Computed values

DFT-r2SCAN run on Ga2AlBN4 (P3m1) (remark: doubtful: it includes the strain energy of another functional's geometry) finished: formation energy = -0.79 eV/atom
DFT-PBE run on alpha-quartz SiO2 (P3221) finished: calculated smallest direct gap = 5.923 eV [expt.: SiO2 (P42/mnm): optical gap 8.75 eV (single crystal, 290 K, optical absorption threshold)]
DFT-PBEsol run on ordered Ta0.5Nb0.5C (P-6m2), under 3 GPa finished: cell parameter a = 3.079 Å, unit cell dimension c = 5.294 Å, ρ = 11.38 g/cm³, avg. NN distance rNN = 2.216 Å
DFT-PBE run on SnGeHfZrO6 (R3m) finished: volume = 14.8 Å³ per atom
TPSS run on Ag6BiSbSe6 (R3), +4.5% shear, axes [11-20] and [1-100] finished: effective mass of electrons = 0.45 m₀
DFT-PBE run on VNbN (P3m1) finished: volume = 12.3 Å³ per atom
DFT-PBEsol run on Zr4CN3 (Pm-3m), -4.5% biaxial strain parallel to (001) finished: ρ = 7.775 g/cm³, avg. NN distance rNN = 2.189 Å, distance from nitrogen to the closest atom in its first coordination shell = 2.189 Å, maximum distance from N to its first-shell neighbors = 2.335 Å, strain component in the direction normal to (001) = 1.869 %
MACE-MPA-0 (machine-learned potential) run on HfTiV2O8 (P2), -0.8% biaxial strain in the (001) plane finished: strain energy per atom = 1.092 meV/atom, avg. in-plane stress (+ = tension) = -1.772 GPa
PET-MAD-S 1.6 (machine-learned potential) run on KPbIClBr (Pmmm) finished: G_Hill = 8.05 GPa, modulus of elasticity (Hill average) = 21.27 GPa
DFT-HSE06 run on nickel(II) tungstate (P2/c), ferromagnetic finished: net magnetization = 0.33 Bohr magnetons per atom
DFT-PBE run on CoRhAl2 (P4/mmm) finished: incompressibility = 185 GPa
DFT-PBEsol run on KInBrI (R3m), under 1.5 GPa finished: reciprocal of the direction-averaged inverse hole effective mass = 0.816 m₀